α-HC(NH2)2SnI3 (Amm2): calculated and measured properties

Volume. Calculations give 21.87 Å³/atom with SevenNet-l3i5 (machine-learned potential), 20.58 Å³/atom with r2SCAN+rVV10, 21.46 Å³/atom with r2SCAN meta-GGA, 20.98 Å³/atom with PBE+D3, 20.48 Å³/atom with DFT (PBEsol), 19.46 Å³/atom with DFT-LDA and 22.2 Å³/atom with PET-OMat-S (machine-learned potential). Experiment gives 21.13 Å³/atom (340 K, diffraction).